Simulation summary

SG4 gives AgInAl2Te4 (space group I-4) a density of states within about 0.2 eV of the Fermi level of 0.086 states/eV per atom.

GLLB-SC predicts that CI5NS2 (space group P-1) (remark: doubtful) has a hole mass (harmonic mean over directions) of 2.114 m_e.

DFT (PBEsol) predicts that MnPt4Co5 (space group P4/m) has a density of 14.88 g/cm³, a mean distance to the nearest neighbour of 2.587 Å, a lattice constant a of 5.878 Å, a lattice constant c of 3.650 Å and a mean distance from the Co site to its 12 nearest neighbours of 2.613 Å.

r2SCAN meta-GGA gives Gd2S3-type yttrium sesquioxide (under uniaxial strain of -2% in the [010] direction) a calculated band gap of 3.28 eV. Experiment gives unstrained Y2O3 (Ia-3) a band gap of 5.6 eV (approximate value).

DFT (PBEsol) predicts that Y2RuPt3Si4 (space group P-4m2) has a density of states within about 0.2 eV of the Fermi level of 0.320 states/eV per atom, a shear modulus (Hill average) of 75.43 GPa, a Young's modulus (Hill average) of 198.1 GPa, an elastic constant C11 of 273.2 GPa, an elastic constant C12 of 120.2 GPa and an elastic constant C13 of 135.4 GPa.

N12 gives ScZrCoSi2 (space group C2/m) a calculated band gap of 0.00 eV.

r2SCAN meta-GGA predicts that BaCoCu2 (space group R-3m) has a volume of 21.7 Å³/atom.

DFT (PBEsol) gives Mn4ZnGaC2 (space group P-6m2) a density of states within about 0.2 eV of the Fermi level of 0.571 states/eV per atom, a spin polarisation near the Fermi level of -23.76 % and a largest spin moment on one atom of 2.017 μB.

DFT (PBEsol) predicts that MnFe2Si (space group Fm-3m) (-1.5% biaxial strain in the (001) plane) has a volume of 10.6 Å³/atom. Measurements on unstrained MnFe2Si (Fm-3m) find a volume of 10.92 Å³/atom (diffraction).

HSE06 hybrid DFT predicts that CuScBrI3 (space group P1) has a calculated smallest direct gap of 3.745 eV.

r2SCAN+rVV10 predicts that C5H13N3O3 (space group P-1) (biaxial ε∥ = -2%, (001) plane) (remark: doubtful) has an electron effective mass of 6.99 m_e.

DFT-LDA gives epsilon-molybdic anhydride (biaxial ε∥ = -1.5%, (001) plane) a calculated band gap of 1.61 eV. When unstrained MoO3 (Pnma) is measured, the optical gap is 3.05 eV (approximate).

SevenNet-l3i5 (machine-learned potential) predicts that Cu3Au-type Ni3Sn (biaxial ε∥ = +1%, (001) plane) has a volume of 13.0 Å³/atom. Experimentally, unstrained Ni3Sn (Pm-3m) has a volume of 13.03 Å³/atom (diffraction).

HSE12 predicts that Li2GeTe3 (space group P1) has an electron effective mass of 0.50 m_e.

DFT (PBEsol) predicts that famatinite-type In3GaAs4 (space group I-42m) has a bulk modulus of 59 GPa.

DFT (PBEsol) gives EuPt (space group Cmcm) a formation energy of -0.96 eV/atom.

PBEsol+DMFT predicts that VAu5As (space group P4/mmm) (on the lattice of VPd5As) has a largest lasting moment of a d shell in the paramagnet of 2.931 μB and a largest instantaneous moment of a d shell of 3.218 μB.

SevenNet-0 (machine-learned potential) gives Ba2RuZnN (space group P4/mmm) a bulk modulus of 46 GPa.

PET-OMAD-S (machine-learned potential) predicts that HfSi6CGe6 (space group Cm) (remark: without LO-TO splitting) has a highest zone-center phonon of 745 cm-1.

optB88-vdW gives C10H8Cl2CuI2N2 (space group P-1) (under uniaxial strain of +0.5% in the [100] direction) a magnetic moment of 0.04 μB/atom.

r2SCAN meta-GGA predicts that kesterite-type CZGeS (under uniaxial strain of -1% in the [110] direction) has a mean transverse strain of 0.288 %.

DFT (PBEsol) predicts that SrCr4Se8 (space group R-3m) (ferromagnetic) has a magnetic moment of 0.78 μB/atom.

DFT (PBEsol) predicts that V5NiGe4 (space group Pm) has a density of 6.790 g/cm³, a mean distance to the nearest neighbour of 2.397 Å, a lattice constant a of 4.969 Å, a lattice constant b of 4.163 Å, a lattice constant c of 7.141 Å and a β of the conventional cell of 91.16 °.

LAK predicts that Ca4AgSnN2 (space group Amm2) (remark: doubtful: it includes the strain energy of another functional's geometry) has a formation energy of -0.70 eV/atom.